DFT results

With HSE06@PBE, we obtain for InGaAl2S6 (R3) a computed E_gap of 2.21 eV. With HSE06@PBE, we obtain for Li4ZrS3O (Cmc21) (+1.6% uniaxial strain parallel to [100]) a computed E_gap of 3.79 eV. With GFN1-xTB (tight binding), we obtain for Ag (Im-3m) an atomic volume of 19.1 Å³ per atom. When Ag (Fm-3m) is measured, the volume is 16.87 Å³/atom (diffraction). With r2SCAN, we obtain for FeSeO4 (Cmcm) (remark: not the ground state; doubtful: it includes the strain energy of another functional's geometry) a formation energy of -0.89 eV per atom. Calculations on TaAg3 (Pm-3m) (on the lattice of TaIr3) with PET-MAD-S 1.6 (machine-learned potential) yield a bulk modulus B0 of 283 GPa. With PBEsol+D3, we obtain for ZnSnO3 (R32) a computed E_gap of 0.98 eV. When ZnSnO3 (R-3) is measured, the band gap is 3.7 eV (powder, optical absorption). Calculations on ZrTi7Si8 (Amm2) with PBE yield a computed E_gap of 0.00 eV. Calculations on TiNb3CN3 (P4/mmm) ((001) biaxial strain, ε = +2%) with PET-OMat-S (machine-learned potential) yield an atomic volume of 11.2 Å³ per atom. With PBE, we obtain for a sheet of Fe2PCl (remark: doubtful) a work function Φ of 5.53 eV. Calculations on a sheet of HfSTe with MACE-MPA-0 (machine-learned potential) (remark: without LO-TO splitting) yield a highest Γ-point phonon frequency of 264 cm^-1. Calculations on B2 InBi with LDA yield a D(E) averaged from about 0.2 eV below to about 0.2 eV above EF of 0.574 states/eV per atom, an avg. Fermi velocity vF of 11.89 10⁵ m/s and an E − E(P4/nmm) of 64.61 meV per atom. Calculations on a sheet of Sn2Pt2S4Te3Se with PBE (remark: doubtful: the gap is so narrow that the bands may be crossed or inverted) yield a computed E_gap of 0.05 eV. With r2SCAN+rVV10, we obtain for SnGeSb2Te5 (R3m) (-2.4% biaxial strain in the (0001) plane) a unit-cell parameter a of 4.172 Å, a length of lattice vector c of 55.59 Å, a density of 6.379 g/cc, an average distance from each atom to its closest neighbor of 2.947 Å, a shortest center-to-vertex distance in the Sn coordination polyhedron of 2.924 Å and a first-shell Sn bond distance (max.) of 2.924 Å. Experimentally, unstrained SnGeSb2Te5 (trigonal, P-3m1) has a density of 6.46 g/cm³ (X-ray density). Calculations on Pb3BrI5 (P3m1) with optB88-vdW yield a formation energy of -1.11 eV per atom. Calculations on chalcopyrite CuAlS2 (under uniaxial strain of +2% in the [001] direction, other dimensions fixed) with PBE yield an average distance from each atom to its closest neighbor of 2.310 Å, a shortest center-to-vertex distance in the Al coordination polyhedron of 2.298 Å and a first-shell Al bond distance (max.) of 2.298 Å. With PBE0@PBE, we obtain for GeSiO4 (Pc) (+3% biaxial strain in the (001) plane) a computed lowest direct bandgap of 7.440 eV.